DFT results

compound	space group	case	functional	remark	result	expt.
WMo2	Fmmm	+1.5% isotropic strain within the (001) plane	SevenNet-l3i5 (machine-learned potential)	-	softest optical mode frequency at q = 0 (negative if unstable) 71.81 cm-1	-
ZrN	P6_3/mmc	+2.25% isotropic strain within the (10-10) plane	GGA-PBE	-	softest optical mode frequency at q = 0 (negative if unstable) 150.7 cm-1	-
A15 Nb3Pt	Pm-3n	-	GGA-PBEsol	-	softest optical mode frequency at q = 0 (negative if unstable) 68.67 cm-1	-
In2GaAs2Sb	P-3m1	-2.4% isotropic strain within the (0001) plane	GGA-PBE	-	softest optical mode frequency at q = 0 (negative if unstable) 53.65 cm-1	-
SnF2	P4_12_12	+0.8% [100] uniaxial strain	GGA-PBE	-	softest optical mode frequency at q = 0 (negative if unstable) 31.43 cm-1	-
Ge11C	P3m1	-	SevenNet-0 (machine-learned potential)	-	softest optical mode frequency at q = 0 (negative if unstable) 30.30 cm-1	-
CdSCl	P21/m	-	PET-OMat-S+D3(BJ) (machine-learned potential)	-	softest optical mode frequency at q = 0 (negative if unstable) 53.53 cm-1	-
CuAlO2	P6_3/mmc	at the lattice parameters of CuGaO2	GGA-PBEsol	-	softest optical mode frequency at q = 0 (negative if unstable) 83.74 cm-1; orientationally averaged electronic relative permittivity ε_r,∞ 5.435; direction-averaged n(0) 2.331; optical birefringence (extraordinary minus ordinary) -0.274	unstrained CuAlO2 (R-3m): electronic permittivity = 5.1 (single crystal, in the basal plane, fit to refractive-index dispersion from interference fringes)
TaS2	-	freestanding sheet, +0.75% in-plane biaxial strain	PET-MAD-S 1.6 (machine-learned potential)	-	softest optical mode frequency at q = 0 (negative if unstable) 214.7 cm-1	-
PbGeSSe	Pmm2	-	PET-OMat-S (machine-learned potential)	-	softest optical mode frequency at q = 0 (negative if unstable) -97.85 cm-1	-
4H-Ge	-	ε_biax = -4.5% in the (0001) plane, all other strains zero	Tersoff (force field)	-	softest optical mode frequency at q = 0 (negative if unstable) 80.60 cm-1	-
MoSSe	P-6m2	-	GFN1-xTB (tight binding)	doubtful: it relaxed to a cell whose proportions differ from the given one's by over 8%	softest optical mode frequency at q = 0 (negative if unstable) 19.41 cm-1	-
graphite (C)	P6_3/mmc	+0.5% isotropic strain within the (0001) plane	GFN1-xTB (tight binding)	-	softest optical mode frequency at q = 0 (negative if unstable) 22.08 cm-1	-
MnZnO2	P3m1	-	rigid-ion Morse (force field)	not the ground state	softest optical mode frequency at q = 0 (negative if unstable) 67.12 cm-1	-
MgIr2Al	Fm-3m	at the lattice parameters of MgIr2Si	PET-OMat-S (machine-learned potential)	-	softest optical mode frequency at q = 0 (negative if unstable) 153.5 cm-1	-
wurtzite CdS	-	-	PBE+D3	-	softest optical mode frequency at q = 0 (negative if unstable) 34.09 cm-1	-
Al3P2As	I-4m2	-	WC	-	softest optical mode frequency at q = 0 (negative if unstable) 101.8 cm-1	-
Li2PdO2	Immm	+3% isotropic strain within the (100) plane	GGA-PBE	-	softest optical mode frequency at q = 0 (negative if unstable) 211.2 cm-1; orientationally averaged electronic relative permittivity ε_r,∞ 5.215	-
GaAlAsSb	P3m1	-	DFT-LDA	-	softest optical mode frequency at q = 0 (negative if unstable) 50.79 cm-1	-
SnSiO4	P6_3mc	-	SevenNet-0+D3(BJ) (machine-learned potential)	-	softest optical mode frequency at q = 0 (negative if unstable) -120.4 cm-1	-
ZrTiV2N4	P2/m	-	MACE-MPA-0 (machine-learned potential)	-	softest optical mode frequency at q = 0 (negative if unstable) -94.61 cm-1	-
KRbH2	P4/mmm	-	r²SCAN	-	softest optical mode frequency at q = 0 (negative if unstable) 51.10 cm-1	-
GeSi5	P3m1	P = 2 GPa	PET-OMAD-S (machine-learned potential)	-	softest optical mode frequency at q = 0 (negative if unstable) 74.41 cm-1	-
Cd2SSe	P-4m2	-	GGA-PBE	-	softest optical mode frequency at q = 0 (negative if unstable) 46.43 cm-1	-
CuPt-ordered InGaSb2	-	-1.6% isotropic strain within the (0001) plane	PET-MAD-S 1.6 (machine-learned potential)	-	softest optical mode frequency at q = 0 (negative if unstable) 39.54 cm-1	-
alpha-LiGaO2	R-3m	-	GGA-PBEsol	-	softest optical mode frequency at q = 0 (negative if unstable) 214.0 cm-1	-
In4PN3	P-43m	-	PET-OMat-S (machine-learned potential)	-	softest optical mode frequency at q = 0 (negative if unstable) 91.09 cm-1	-
RuAl2	Fddd	+2% uniaxial strain along [100]	PET-MAD-S 1.6 (machine-learned potential)	-	softest optical mode frequency at q = 0 (negative if unstable) 116.3 cm-1	-
WMoO6	P4mm	-	GGA-PBE	-	softest optical mode frequency at q = 0 (negative if unstable) -354.7 cm-1	-
Zn4SnGeSi2N8	P1	-	PET-OMat-S (machine-learned potential)	-	softest optical mode frequency at q = 0 (negative if unstable) 116.5 cm-1	-
K2Hg3Si2S8	C2	-	PET-OMat-S (machine-learned potential)	-	softest optical mode frequency at q = 0 (negative if unstable) 25.65 cm-1	-
CdHgSeTe	P3m1	-	GGA-PBE	-	softest optical mode frequency at q = 0 (negative if unstable) 23.48 cm-1	-